DFT results

Compound & Space group & System & Method & Remark & Result & lab value \\
\hline
Mg$_{3}$Nb$_{6}$O$_{11}$ & P$\bar{3}$m1 & -1.5% equibiaxial strain in (0001) & MN12-SX & - & calculated E$_{g}$ 1.26 eV & - \\
C6H4ClNO & P21 & +2% biaxial strain in the (100) plane, other dimensions held & r2SCAN+D4 & - & total energy per atom referenced to zero strain 0.605 meV per atom; average in-plane normal stress (+ tensile, − compressive) 0.385 GPa & - \\
AgAu7CuSn2 & Cm & - & HSEsol & - & calculated E$_{g}$ 0.00 eV & - \\
YPd$_{2}$Zn$_{3}$ & P6/mmm & - & r2SCAN+rVV10 & - & ΔE$_{f}$ -0.67 eV atom⁻¹ & - \\
Sn$_{3}$TaTeSe$_{7}$ & Pm & - & r2SCAN+D3(BJ) & - & calculated E$_{g}$ 0.00 eV & - \\
LiI & P6$_{3}$/mmc & - & vdW-DF-C09 & - & θ$_{D}$^el 211.5 K & LiI (NaCl structure, Fm-3m): Debye temperature 177 K (298 K, from elastic constants, from room-temperature elastic constants) \\
tetragonal YSi$_{2}$ & - & - & PET-MAD-S 1.6 (machine-learned potential) & - & volume per atom 19.2 Å³ per atom & YSi2 (P6/mmm): volume 17.53 Å³/atom (diffraction) \\
FeCo$_{4}$Zn$_{2}$Sn & P4/mmm & - & r2SCAN & doubtful & ΔE$_{f}$ 0.05 eV atom⁻¹ & - \\
CuGa2PS2 & I-4m2 & - & HSE06 & - & volume per atom 19.5 Å³ per atom & - \\
IrSn2 & Fm-3m & - & v2-sregTM & - & density of electronic states g(E) within roughly 0.2 eV on either side of the Fermi level 0.433 states/eV per atom; average Fermi velocity 7.683 10⁵ m/s & - \\
ordered BaZr$_{0.75}$Ti$_{0.25}$O$_{3}$ & P4/mmm & under 6 GPa & r2SCAN & - & length of lattice vector a 4.120 angstrom; lattice constant c 16.39 angstrom; density 6.343 g/cc; mean NN distance 2.202 angstrom; minimum first-shell coordination distance d$_{min}$ of O 1.914 angstrom; maximum first-shell O–neighbour separation r$_{max}$ 2.109 angstrom & - \\
InGa$_{2}$BSb$_{4}$ & R3m & - & PBEsol & - & volume per atom 27.3 Å³ per atom & - \\